Q: What does HSE06+D3 give for Sb2Se2Te (space group R-3m) (+1% uniaxial strain along [0001])?
A: The computed minimum vertical band gap is 0.929 eV, the E(ε) − E(0) is 0.151 meV atom⁻¹ and the applied uniaxial stress (σ > 0 for tension) is 0.223 GPa.

Q: What does GW (G₀W₀@HSE06) give for Br1 I2 (space group C2, no. 5) (uniaxial strain ∥ [100]: +1%, transverse dimensions constant) (remark: doubtful: the step to a band edge, which was taken from another method's bands, may not hold here)?
A: The computed minimum vertical band gap is 3.212 eV.

Task: estimate the PBEsol result for Pb6 S1 Se1 Te4 (space group Cm, no. 8).
Answer: computed minimum vertical band gap 0.378 eV

Task: estimate the HSE06+D3(BJ) result for S5 Se1 Ti1 Zr2 (space group Cm, no. 8) ((001) biaxial strain, ε = -2.25%).
Answer: computed minimum vertical band gap 1.259 eV and median optical transition energy E_med 4.034 eV

Task: estimate the LAK result for ScInPbCl6 (space group P312).
Answer: computed minimum vertical band gap 3.605 eV

Q: What does DD-RSH-CAM give for C2H6N4Se2 (space group P21/c, no. 14) ((001) biaxial strain, ε = +1%)?
A: The computed minimum vertical band gap is 3.021 eV.

Q: What does PBEsol give for Ag2 O3 Si1 (space group P212121, no. 19) ((001) biaxial strain, ε = +1.5%)?
A: The computed minimum vertical band gap is 0.636 eV.

Task: estimate the PBEsol result for Hf1 O3 Sr1 (space group Cmcm, no. 63) (uniaxial strain ∥ [100]: +2%).
Answer: computed minimum vertical band gap 3.539 eV
When Hf1 O3 Sr1 (Pnma) is measured, the band gap is 6.1 eV (film, spectroscopic ellipsometry).

Q: What does HSE06 give for O2 Ti1 (space group Fd-3m, no. 227)?
A: The computed minimum vertical band gap is 5.007 eV, the Hill-averaged shear modulus G_H is 19.35 GPa, the modulus of elasticity (Hill average) is 54.65 GPa, the ν_VRH is 0.412, the longitudinal wave velocity of the polycrystalline aggregate is 8.379 km/s and the transverse sound velocity v_t of the polycrystalline aggregate is 3.236 km/s.
As measured, O2 Ti1 (anatase, I41/amd) has a smallest direct gap of 3.98 eV (experiment quoted from earlier work). As measured, O2 Ti1 (phase not stated) has a Young's modulus of 283 GPa (298 K, isotropic average from single-crystal elastic constants). As measured, O2 Ti1 (rutile, P42/mnm) has a shear modulus of 113.1 GPa, a Poisson's ratio of 0.278 (single crystal, 298 K, Hill average from single-crystal constants, ultrasonic pulse), a longitudinal speed of sound of 9.2 km/s (single crystal, 298 K, Hill average from single-crystal constants, Brillouin scattering) and a transverse speed of sound of 5.4 km/s (single crystal).

Task: estimate the r2SCAN50 result for HgGaSbS (space group R3m).
Answer: computed minimum vertical band gap 2.417 eV

Q: What does HSE06 give for Ag1 F4 La1 (space group P4/mmm, no. 123)?
A: The computed minimum vertical band gap is 4.875 eV.

Q: What does HSEsol give for MgAgAs-type ScAuSn?
A: The computed minimum vertical band gap is 1.720 eV.